{"compound": "Li3Fe3GeAs2", "space_group": "P-62m", "method": "r²SCAN", "cell volume per atom [Å³ per atom]": 15.0}
{"compound": "ErIr4B4", "space_group": "P2/c", "method": "PBE", "mass density [g/cm3]": 14.09, "Fermi-level density of states [per eV per atom]": 0.26}
{"compound": "Ti2O3F", "space_group": "Amm2, orthorhombic", "method": "r²SCAN", "E_compound − E_competing phases [meV atom⁻¹]": 26, "Fermi-level density of states [per eV per atom]": 0.50}
{"compound": "Hg5Al2I2Cl6", "space_group": "P-1, triclinic", "method": "HSE06", "calculated lowest direct bandgap [eV]": 1.72}
{"compound": "ScCrO3", "space_group": "R-3", "method": "r2SCAN+rVV10", "net magnetic moment μ [Bohr magnetons per atom]": 0.00}
{"compound": "LaMnC", "space_group": "P42/mmc", "method": "PBE", "E_f [eV/atom]": -0.02}
{"compound": "LaGdNi2", "space_group": "Amm2, orthorhombic", "method": "r²SCAN", "E_f [eV/atom]": -0.28}
{"compound": "VF2", "space_group": "Pbcn", "method": "r2SCAN+U", "cell volume per atom [Å³ per atom]": 12.3, "experimental value": "VF2 (P42/mnm): volume = 12.44 Å³/atom (diffraction)"}